First-principles data

Task: estimate the DFT-LDA result for MoSeTe (space group #187) (P-6m2 ordered phase, 7% dissimilar pairs) (remark: doubtful: it includes the strain energy of another functional's geometry).
Answer: formation energy -0.48 eV/atom

Q: What does r2SCAN meta-GGA give for a 2D slab of germanium selenide?
A: The ionization potential is 4.63 eV.

Task: estimate the SevenNet-0 (machine-learned potential) result for CrNi4 (space group #87).
Answer: volume 10.9 Å³/atom

Task: estimate the DFT (PBE) result for ordered Hf0.25Ti0.75Si2 (space group #44).
Answer: lattice constant a 3.589 Å, lattice constant b 7.206 Å, lattice constant c 13.87 Å, density 5.062 g/cm³, mean distance to the nearest neighbour 2.520 Å and shortest distance from Hf to its first shell of neighbours 2.676 Å

Q: What does DFT (PBE) give for CuPt-ordered In0.5Ga0.5Sb?
A: The lowest optical phonon at the zone centre (negative if imaginary) is 36.23 cm⁻¹.

Task: estimate the DFT (PBE) result for Hf2ZrCN2 (space group C2).
Answer: formation energy -1.56 eV/atom

Task: estimate the DFT (PBEsol) result for BaPbZr2O6 (space group #8) ((100) in-plane biaxial strain of -0.75%) (remark: doubtful).
Answer: hole mass (harmonic mean over directions) 1.620 m_e

Q: What does r2SCAN+D3(BJ) give for ordered Ga0.4Al0.6As (space group #119) ((001) in-plane biaxial strain of +0.8%)?
A: The electron effective mass is 0.16 m_e.

Task: estimate the MACE-MPA-0 (machine-learned potential) result for GaAl2 (space group #164) (+3% shear deformation between [1-100] and [0001]).
Answer: energy relative to the unstrained cell -0.855 meV/atom and shear stress -0.146 GPa

Task: estimate the HSE06 hybrid DFT result for FeTa2O6 (space group P42/mnm) (spins ferromagnetic).
Answer: calculated band gap 1.87 eV

Q: What does GFN1-xTB (tight binding) give for ordered Sn0.125Ge0.125Si0.75 (space group #111) (remark: without LO-TO splitting)?
A: The highest zone-center phonon is 444 cm-1.

Task: estimate the DFT (PBE) result for h-BN (space group P63/mmc).
Answer: calculated band gap 3.51 eV
As measured, it has a band gap of 6.4 eV (hexagonal, approximate).

Q: What does rev-vdW-DF2 give for ordered SnS0.75Se0.25 (space group #44) (under uniaxial strain of -2% in the [100] direction)?
A: The longest distance from S to its first shell of neighbours is 2.930 Å and the mean transverse strain is 0.602 %.

Task: estimate the PET-OMat-S (machine-learned potential) result for spinel V3O4 (remark: not the ground state).
Answer: lowest optical phonon at the zone centre (negative if imaginary) -197.2 cm⁻¹

Task: estimate the DFT (PBEsol) result for VMo2N3 (space group #187) ((11-20) in-plane biaxial strain of +0.8%).
Answer: lattice constant a 2.811 Å, lattice constant c 16.69 Å, density 8.339 g/cm³, mean distance to the nearest neighbour 2.118 Å, shortest distance from Mo to its first shell of neighbours 2.152 Å and longest distance from Mo to its first shell of neighbours 2.177 Å

Q: What does PET-OMAD-S (machine-learned potential) give for Y2Sc2AlN5 (space group #139) (remark: without LO-TO splitting)?
A: The highest zone-center phonon is 796 cm-1.

Q: What does DFT (PBE) give for double perovskite Ba2NiMoO6 (under 4.5 GPa)?
A: The lattice constant a is 8.030 Å, the density is 6.739 g/cm³, the mean distance to the nearest neighbour is 2.129 Å and the mean distance from the Ni site to its 6 nearest neighbours is 2.082 Å.
In the lab, Ba2NiMoO6 (Fm-3m) at ambient pressure shows a = 8.041 Å (295 K, neutron powder diffraction).

Q: What does PBE+D3(BJ) give for ordered Hf0.5Zr0.5Cl4 (space group #2) ((100) in-plane biaxial strain of -2.4%) (remark: doubtful)?
A: The hole mass (harmonic mean over directions) is 1.653 m_e.

Task: estimate the DFT (PBE) result for MgFeO3 (space group #148) (+2% biaxial strain in (0001), no Poisson relaxation).
Answer: calculated band gap 0.00 eV

Task: estimate the DFT (PBE) result for ordered Al0.5Ga0.5P (space group #115) (under uniaxial strain of -2.25% in the [110] direction) (remark: without LO-TO splitting).
Answer: highest zone-center phonon 427 cm-1

Task: estimate the DFT-LDA result for B1 vanadium carbide.
Answer: density of states at the Fermi level 0.533 states/eV per atom and mean Fermi velocity 4.886 10⁵ m/s

Q: What does DFT (PBEsol) give for RbAlSiO4 (space group #173)?
A: The calculated smallest direct gap is 4.638 eV.

Q: What does MACE-MPA-0 (machine-learned potential) give for CuNi7 (space group #225)?
A: The volume is 11.0 Å³/atom.

Q: What does DFT (PBEsol) give for ScMn2AlAs (space group #107)?
A: The formation energy is -0.39 eV/atom.

Q: What does DFT (PBEsol) give for Sc2Ni2SnSe (space group #160) (with the lattice vectors of Sc2Ni2SnTe)?
A: The calculated band gap is 0.00 eV.

Task: estimate the RPBE result for LiLaZn4Ge4 (space group P4mm) (+1.5% uniaxial strain along [110]).
Answer: calculated band gap 0.00 eV

Task: estimate the MACE-MPA-0 (machine-learned potential) result for AgTe3 (space group Im-3m).
Answer: longitudinal speed of sound in a polycrystal 3.224 km/s, transverse speed of sound in a polycrystal 1.661 km/s and elastic Debye temperature 180.3 K

Task: estimate the vdW-DF-C09 result for TaTe4 (space group P4/mcc) (remark: doubtful: differences from other cells or methods may come from unequal k-meshes, smearings or other settings).
Answer: elastic constant C11 95.86 GPa, elastic constant C12 31.69 GPa, elastic constant C13 18.75 GPa, elastic constant C33 79.48 GPa and elastic constant C44 -2.30 GPa

Task: estimate the r2SCAN meta-GGA result for Hf3Ge2 (space group #127).
Answer: density of states within about 0.2 eV of the Fermi level 0.597 states/eV per atom

Task: estimate the PBE0@PBE result for SnGeSi10 (space group #8).
Answer: calculated band gap 1.47 eV

Task: estimate the MACE-MPA-0 (machine-learned potential) result for NiAgCu2 (space group #160) (under uniaxial strain of -1% in the [0001] direction).
Answer: volume 13.3 Å³/atom

Q: What does DFT (PBE) give for tin (space group #74)?
A: The volume is 28.2 Å³/atom.
Measurements on Sn (I41/amd) find a volume of 27.05 Å³/atom (diffraction).